Compound, Space group, System, Functional, Remark, Result, experimental value
Cd2HgZn3S6, P3m1, -, MACE-MPA-0+D3(BJ) (machine-learned potential), -, elastic stiffness constant C44 12.96 GPa, -
HgPBr, Cm, -, PBE+D3(BJ), -, unit cell dimension a 7.624 Å; b lattice parameter 4.382 Å; length of lattice vector c 5.737 Å; volumetric mass density 6.040 g/cm3; average nearest-neighbor distance ⟨d_NN⟩ 2.387 Å; angle between the a and c axes of the conventional cell 116.7 degrees, -
ordered Hf0.5Ti0.5SSe, -, "two-dimensional crystal, uniaxial strain ε_xx = +1.5%, x ∥ shortest lattice vector", DFT-r2SCAN, -, E_vac − E_VBM 5.90 eV, -
hexagonal Ni3Pd3GeSi2, "P-6, No. 174", under an applied pressure of 12 GPa, DFT-PBEsol, -, density of states within about 0.2 eV of the Fermi energy 0.228 states/eV per atom, -
tetragonal AlCuSiSe4, "I-4, No. 82", -3% (001) biaxial strain, DFT (LDA), -, V/N 21.3 A^3/atom, -
cubic ordered BaZr0.5Ti0.5O3, "Fm-3m, No. 225", +1.5% (001) biaxial strain, DFT (LDA), -, effective mass of electrons 0.56 m₀, -
monoclinic Pt2CoFeB4, "Pm, No. 6", -, DFT-PBE, doubtful: it includes the strain energy of another functional's geometry, formation energy -0.16 eV per atom, -
tetragonal NiPtFe6, "P4/mmm, No. 123", -, WC, -, density of states within about 0.2 eV of the Fermi energy 1.019 states/eV per atom; spin polarisation of the electronic states near the Fermi level -53.82 %; maximum site-projected spin moment 2.684 Bohr magnetons, -
monoclinic MoTiHf2O8, "Cm, No. 8", -, DFT-PBE, "doubtful: a missing or small moment may come from starting with too little spin, or none", computed VBM–CBM gap 0.00 eV, -
WTi3, R-3m, -, EAM (force field), -, V/N 17.3 A^3/atom, -
tetragonal BaSbPO2, "P4/mmm, No. 123", -, DFT-PBEsol, -, elastic stiffness constant C33 185.7 GPa; elastic stiffness constant C44 33.16 GPa; ν_H 0.256; polycrystalline longitudinal sound velocity 5.281 km/s; transverse elastic wave velocity in the polycrystal 3.023 km/s; Debye temperature from elastic constants 380.5 K, -
rhombohedral bismuth ferrite, -, under an applied pressure of 2 GPa, DFT-PBE, -, V/N 12.5 A^3/atom, "BiFeO3 (R3c) at ambient pressure: volume 12.46 Å³/atom (298 K, diffraction)"
monoclinic ordered In0.25Ga0.5Al0.25P, "Cm, No. 8", -, DFT-PBE, -, computed E_g (direct) 1.421 eV, -
orthorhombic PbSi3C2Ge2, "Cmm2, No. 35", -, DFT-PBEsol, -, density of states within about 0.2 eV of the Fermi energy 0.274 states/eV per atom, -
hexagonal Co9Mo, "P-6m2, No. 187", "(0001)-plane biaxial strain: +1.6%, cell clamped out of plane", SevenNet-0 (machine-learned potential), -, strain-induced change in total energy 8.504 meV/atom; ⟨σ_∥⟩ (tension positive) 7.315 GPa, -
monoclinic Al3As2Sb, "P2/m, No. 10", -, PET-MAD-S 1.6 (machine-learned potential), -, frequency of the lowest Γ-point optical mode (negative values denote imaginary frequencies) -58.98 cm-1, -
CuPt-ordered InGaSb2, R3m, "+2% biaxial strain in the (0001) plane, other dimensions held", DFT-PBEsol, -, average nearest-neighbor distance ⟨d_NN⟩ 2.726 Å; smallest first-neighbour distance of antimony 2.669 Å; maximum distance from Sb to its first-shell neighbors 2.842 Å, -
monoclinic Ga5BN3P3, "Cm, No. 8", -, DFT-PBE, -, V/N 14.9 A^3/atom, -
MoSeTe, -, two-dimensional crystal, DFT-PBEsol, doubtful, E_vac − E_VBM 5.54 eV, -
hexagonal MoVN2, "P-6m2, No. 187", -, RPBE, -, V/N 9.5 A^3/atom, -
Tm7Co4InGe12, P4/m, -, DFT-PBE, -, V/N 18.4 A^3/atom, -
body-centered tetragonal indium, -, under an applied pressure of 2 GPa, DFT-PBE, -, "density of states within about 0.2 eV of the Fermi energy 0.454 states/eV per atom; ⟨v_F⟩ 14.90 10⁵ m/s; direction-averaged Drude plasma frequency 10.54 eV; free-carrier plasma energy in the ab plane 10.69 eV; bare c-axis plasma frequency ω_p,c 10.23 eV; orientation-averaged ρλ product 7.095 10⁻¹⁶ Ω m²", In (I4/mmm) at ambient pressure: plasma energy 10.9 eV (unrestricted Drude plus two-Lorentz fit)
tetragonal zirconium germanate, "P4/nbm, No. 125", -, vdW-DF-cx, doubtful: it includes the strain energy of another functional's geometry, formation energy -2.73 eV per atom, -
WO2, P63/mmc, -, rev-vdW-DF2, -, volumetric mass density 10.28 g/cm3; average nearest-neighbor distance ⟨d_NN⟩ 2.051 Å; unit cell dimension a 2.832 Å; length of lattice vector c 10.04 Å; mean bond length between the O site and its 3 nearest neighbours 2.051 Å, WO2 (P21/c): density 10.8 g/cm³
hexagonal PtTe, "P63/mmc, No. 194", -, DFT-PBEsol, -, formation energy -0.21 eV per atom, -
IrAl2, I4/mcm, on the lattice of IrCo2, DFT-PBE, -, average nearest-neighbor distance ⟨d_NN⟩ 2.486 Å; mean bond length between the Al site and its 5 nearest neighbours 2.503 Å, -
alpha-germanium selenide, "Pnma, No. 62", +2% (100) biaxial strain, GW (G₀W₀@PBE), -, computed E_g (direct) 1.335 eV, "unstrained GeSe (orthorhombic layered, Pnma): smallest direct gap 1.21 eV (300 K, photoreflectance)"
cubic ordered Mg0.75Zn0.25O, "Pm-3m, No. 221", -, DFT-HSE06, -, computed VBM–CBM gap 4.14 eV, -
Mg2Pt, P6222, -, DFT-PBE, -, computed VBM–CBM gap 0.00 eV, -
tetragonal V2ZrN3, "I4/mmm, No. 139", -, MACE-MPA-0 (machine-learned potential), -, frequency of the lowest Γ-point optical mode (negative values denote imaginary frequencies) 58.52 cm-1, -
rhombohedral ordered NiHf0.5Ti0.5O3, "R3, No. 146", -, DFT-r2SCAN, -, computed VBM–CBM gap 2.36 eV, -
monoclinic Ni3Pt2Fe4Mn, "Pm, No. 6", -, vdW-DF-cx, -, density of states within about 0.2 eV of the Fermi energy 0.728 states/eV per atom; spin polarisation of the electronic states near the Fermi level -41.51 %; maximum site-projected spin moment 3.254 Bohr magnetons, -